First-principles data

Sn2Rb2O3 (space group R-3m) was studied in r²SCAN, where its shear modulus equals 23 GPa and its Young's modulus equals 54 GPa.
NbAcBa2O6 (space group Fm-3m) was studied in PBEsol, harmonic, where its lowest optical phonon at Γ (negative if imaginary) by PBEsol equals -171 cm⁻¹, its highest phonon at Γ without the LO shift by PBEsol equals 800 cm⁻¹, its lowest phonon among the waves that double the cell (negative if imaginary) by PBEsol equals -156 cm⁻¹, its most imaginary phonon (negative, or 0 if there is none) by PBEsol equals -171 cm⁻¹, its top of the phonon spectrum by PBEsol equals 800 cm⁻¹ and its frequency of the octahedra's tilt (negative if imaginary) by PBEsol equals -171 cm⁻¹.
FeO2H (space group Pca21) was studied in r²SCAN, where its net moment equals 0.0 μB per atom.
MoZnO4 (space group P63mc) was studied in PBE, where its volume equals 26 Å³ per atom. As measured, MoZnO4 (P-1) has a volume of 14.27 Å³/atom (diffraction).